Calculations on WAu2 (Immm, No. 71) with PBEsol+SOC (remark: doubtful) yield a density of states N(E) averaged over approximately EF ± 0.2 eV of 1.118 states/eV per atom. Calculations on body-centered cubic molybdenum (+0.8% equibiaxial strain in (110)) with r2SCAN+D3(BJ) yield a density of states N(E) averaged over approximately EF ± 0.2 eV of 0.569 states/eV per atom, an average band velocity magnitude at EF of 8.275 10⁵ m/s, a direction-averaged Drude plasma frequency of 8.716 eV, a directionally averaged resistivity–mean free path product of 6.182 10⁻¹⁶ Ω m², a total energy per atom referenced to zero strain of 2.889 meV/atom and a mean biaxial stress (tension positive) of 3.682 GPa. When Mo (Im-3m) is measured, the product of resistivity and mean free path is 6.2 10⁻¹⁶ Ω m² (film, 295 K, by Fuchs' model, Fuchs-Sondheimer fit of resistivity against thickness). When unstrained Mo (Im-3m) is measured, the plasma energy is 5.78 eV (from infrared Drude fit, optical). Calculations on Mn3Rh (Pm-3m, No. 221) with HSE12 yield a density of states N(E) averaged over approximately EF ± 0.2 eV of 0.541 states/eV per atom and an average band velocity magnitude at EF of 6.062 10⁵ m/s. With PBEsol, we obtain for YB2C2 (I4/mcm, No. 140) (same cell size and shape as CaB2C2) a density of states N(E) averaged over approximately EF ± 0.2 eV of 0.171 states/eV per atom. With PBEsol, we obtain for CoPdNi2 (R3m, No. 160) a density of states N(E) averaged over approximately EF ± 0.2 eV of 1.252 states/eV per atom, an average band velocity magnitude at EF of 2.790 10⁵ m/s, a near-EF spin polarization of -70.77 %, a Hill-averaged shear modulus GH of 90.10 GPa, a Hill-averaged Young's modulus of 237.7 GPa and a C11 of 356.1 GPa. Calculations on Sc3ZnGa3Ge2 (P-62m, No. 189) with PBEsol yield a density of states N(E) averaged over approximately EF ± 0.2 eV of 0.449 states/eV per atom, a Hill-averaged shear modulus GH of 46.47 GPa, a Hill-averaged Young's modulus of 119.2 GPa, a C11 of 150.2 GPa, a C12 of 66.91 GPa and a C13 of 57.54 GPa. With r2SCAN+rVV10, we obtain for CrAl3 (I4/mmm, No. 139) (remark: not the ground state) a density of states N(E) averaged over approximately EF ± 0.2 eV of 0.422 states/eV per atom, an average band velocity magnitude at EF of 4.860 10⁵ m/s, a near-EF spin polarization of -22.01 % and a highest spin magnetic moment among all atomic sites of 2.439 Bohr magnetons. Calculations on LaAuZn2Ge (I4mm) with PBEsol yield a density of states N(E) averaged over approximately EF ± 0.2 eV of 0.410 states/eV per atom, a Hill-averaged shear modulus GH of 37.91 GPa, a Hill-averaged Young's modulus of 100.1 GPa, a C11 of 145.5 GPa, a C12 of 52.03 GPa and a C13 of 78.71 GPa.